DFT results

| formula | symmetry | system | theory | remark | cell volume per atom [Å3/atom] | measured |
|---|---|---|---|---|---|---|
| NbWC2 | P-6m2 | - | WC | - | 10.9 | - |
| Zr2TaHfN4 | P-6m2 | - | r²SCAN | - | 11.5 | - |
| ordered Sc0.5Al0.5N | R-3m | - | GGA-PBEsol | - | 9.8 | - |
| HfTa3C4 | P4/mmm | - | PET-MAD-S 1.6 (machine-learned potential) | - | 11.4 | - |
| B1 LiH | - | - | GGA-PBE | - | 8.2 | volume = 8.16 Å³/atom (diffraction) |
| AlIn2P2As | I-4m2 | - | GGA-PBEsol | - | 24.4 | - |
| ordered Mg0.5Zn0.5O | R-3m | ε_[1-100] = -1.6%, uniaxial | PET-OMAD-S (machine-learned potential) | - | 9.5 | - |
| TaVN2 | Pmm2 | - | PBE+rVV10L | - | 9.8 | - |
| CuPt-ordered In0.5Al0.5P | R3m | - | GFN1-xTB (tight binding) | - | 23.8 | - |
| ilmenite-type MgSnO3 | - | - | GGA-PBE | - | 11.7 | - |
| ordered W0.875Mo0.125 | Pm-3 | - | EAM (force field) | - | 16.6 | - |
| fluorite CaF2 | - | - | PET-OMat-S (machine-learned potential) | - | 14.0 | volume = 13.50 Å³/atom (100 K, diffraction) |
| 211 MAX phase Ti2AlC | - | - | GGA-PBEsol | - | 13.6 | - |
| zinc-blende ZnSe | F-43m | - | PET-OMat-S (machine-learned potential) | - | 23.6 | volume = 22.55 Å³/atom (diffraction) |
| hexagonal close-packed Mg | - | - | LAK | - | 22.3 | volume = 23.24 Å³/atom (diffraction) |
| rocksalt YN | - | - | GGA-PBEsol | - | 14.3 | volume = 14.65 Å³/atom (diffraction) |
| NaSnSi | P4/nmm | - | DFT-LDA | - | 25.4 | - |
| SiO2 | Cc | - | rigid-ion Morse (force field) | doubtful: it relaxed to a cell whose proportions differ from the given one's by over 8% | 14.7 | volume = 14.65 Å³/atom (diffraction) |
| AlB2N2P | P3m1 | - | MACE-MPA-0 (machine-learned potential) | - | 9.6 | - |
| rocksalt KCl | Fm-3m | - | GGA-PBE | - | 32.5 | volume = 31.15 Å³/atom (diffraction) |
| vacancy-ordered double perovskite Cs2SnCl6 | Fm-3m | - | r²SCAN | - | 31.8 | volume = 30.77 Å³/atom (diffraction) |
| cristobalite-type BPO4 | I-4 | - | PBEsol+D3 | - | 9.9 | volume = 10.38 Å³/atom (diffraction) |
| AlB2-type VB2 | P6/mmm | - | GGA-PBE | - | 7.8 | volume = 7.82 Å³/atom (diffraction) |
| TiWRuC | P6_3mc | - | r²SCAN | - | 12.7 | - |
| YGaN2 | P3m1 | -2.25% isotropic strain within the (11-20) plane | PET-OMat-S (machine-learned potential) | - | 14.9 | - |
| ordered K0.5Na0.5I | P4/mmm | - | PET-OMAD-S (machine-learned potential) | - | 38.4 | - |
| tetragonal rutile SnO2 | - | +1.5% isotropic strain within the (001) plane | GGA-PBEsol | - | 12.5 | unstrained SnO2 (P42/mnm): volume = 11.91 Å³/atom (diffraction) |
| rocksalt SnTe | - | - | PET-OMAD-S (machine-learned potential) | - | 31.0 | volume = 31.11 Å³/atom (diffraction) |
| In3AlP4 | P-4m2 | - | GFN1-xTB (tight binding) | - | 25.1 | - |
| half-Heusler LiZnP | - | - | PET-OMat-S+D3(BJ) (machine-learned potential) | - | 15.0 | volume = 16.08 Å³/atom (diffraction) |
| Ba-I | - | - | DFT-LDA | - | 53.8 | volume = 63.44 Å³/atom (300 K, diffraction) |
| Ni3Si | Pm-3m | -0.8% uniaxial strain along [110] | GFN1-xTB (tight binding) | - | 12.6 | - |